revPBE run on fcc Pd finished: bulk modulus = 153 GPa; vs experimental value: bulk modulus 193.06 GPa (cubic, 298 K)
PBE run on GaAlO3 (space group R-3), at 4 GPa finished: calculated smallest direct gap = 4.109 eV; vs experimental value: GaAlO3 (alloy, R-3c): band gap 6.45 eV (film, XPS energy-loss onset)
LDA run on reidite (ZrSiO4) finished: calculated band gap = 4.1 eV; vs experimental value: ZrSiO4 (phase not stated): band gap 6.5 eV (approximate)
PBE run on WMoS2Se2, two-dimensional crystal, +2.25% biaxial strain in its plane finished: energy relative to the unstrained cell = 13.36 meV/atom, mean in-plane stress, positive in tension = 3.134 N/m
PBEsol run on defect stannite ZnGa2S4 (remark: doubtful) finished: mean distance to the nearest neighbour = 2.294 Å, shortest distance from Ga to another atom = 2.290 Å
rev-vdW-DF2 run on BaSnO2 (space group P4mm) finished: elastic constant C33 = 46.46 GPa, elastic constant C44 = 35.63 GPa, Poisson's ratio (Hill average) = 0.301
rigid-ion Morse (force field) run on tetragonal ordered Mg0.5Zn0.5O (space group I4_1/amd), +0.5% uniaxial strain along [100] finished: energy relative to the unstrained cell = 0.172 meV/atom, uniaxial stress, positive in tension = 1.177 GPa
PBE run on tetragonal ordered Sc0.6In0.4N (space group I4/mmm), +1% biaxial strain in the (001) plane finished: lowest optical phonon at the zone centre (negative if imaginary) = 98.75 cm⁻¹
GFN1-xTB (tight binding) run on monoclinic Zr-Nb compound ZrNb7 (space group P2/m) (remark: doubtful: it relaxed to a cell whose proportions differ from the given one's by over 8%) finished: bulk modulus = 73 GPa
LDA run on rhombohedral InAlPSb (space group R3m), on the lattice of InAlAsSb finished: lowest optical phonon at the zone centre (negative if imaginary) = 55.80 cm⁻¹
r2SCAN run on monoclinic GeCSi10 (space group Cm) finished: volume = 19 Å³/atom
PET-OMAD-S (machine-learned potential) run on orthorhombic W-Re compound WRe3 (space group Pmma) finished: formation energy = 0.2 eV/atom
r2SCAN run on orthorhombic In2GaSb2As (space group Imm2) finished: volume = 31 Å³/atom
PBE run on orthorhombic lithium palladium sulfide (Li2PdS2) (space group Immm) (remark: doubtful) finished: hole mass (harmonic mean over directions) = 1.275 m_e
PET-OMAD-S (machine-learned potential) run on rhombohedral YAlPAs (space group R3m) finished: volume = 27 Å³/atom
MACE-MPA-0+D3(BJ) (machine-learned potential) run on cuprite (Cu2O), +1.5% uniaxial strain along [001] finished: lowest optical phonon at the zone centre (negative if imaginary) = 49.31 cm⁻¹